## paraelectric LN, ε_biax = +1.5% in the (0001) plane
WC results
strain energy per atom: 3.871 meV per atom
average in-plane stress (σxx + σyy)/2 (tensile > 0): 3.842 GPa

## AlGa2In3P6 (Cm, no. 8), +1% axial strain in the [100] direction
DFT (r2SCAN) results
volume: 23 Å3/atom

## TaMnC2 (Amm2, no. 38)
PET-OMat-S (machine-learned potential) results
minimum optical phonon frequency ω_min at the Γ point (imaginary modes negative): -78.16 cm⁻¹

## SnGeBi4Se8 (C2/m, no. 12)
PBE0 results
remark: doubtful: the step to a band edge, which was taken from another method's bands, may not hold here
calculated min. direct gap: 1.210 eV

## CaB2PtO6 (R-3), +1% biaxial strain in the (10-10) plane
DFT (PBE) results
volume: 11 Å3/atom

## Mo2S3Se (P2/m)
PBE+D3(BJ) results
formation enthalpy: -0.9 eV/atom

## α-PbO2-type stannic oxide (Pbcn, no. 60)
GLLB-SC results
calculated min. direct gap: 3.460 eV
expt.: SnO2 (Pbcn): band gap = 3.74 eV (film, optical transmission)

## PtOS (Cmmm, no. 65)
DFT (PBE) results
ρ: 9.104 g/cm^3
average nearest-neighbor distance ⟨dNN⟩: 2.155 Å
cell parameter a: 6.492 Å
b lattice parameter: 7.847 Å
lattice parameter c: 3.482 Å
average first-shell bond length around the Pt site: 2.092 Å

## Pb2Mn2Ca (I4/mmm, no. 139), alternating spin-up and spin-down (110) planes
WC results
electronic density of states near the Fermi level (within about 0.4 eV): 0.666 states/eV per atom
maximum local spin moment: 3.836 Bohr magnetons

## NbW3Ge2Si6 (C2/m, no. 12)
SevenNet-l3i5 (machine-learned potential) results
compression modulus: 205 GPa

## MgZnCrO4 (P4322)
PBE+U results
volume: 11 Å3/atom

## trigonal Se (P3221), +0.8% uniaxial strain along [11-20]
PBE+D3(BJ) results
volume: 25 Å3/atom
expt.: unstrained Se (P3121): volume = 27.26 Å³/atom (diffraction)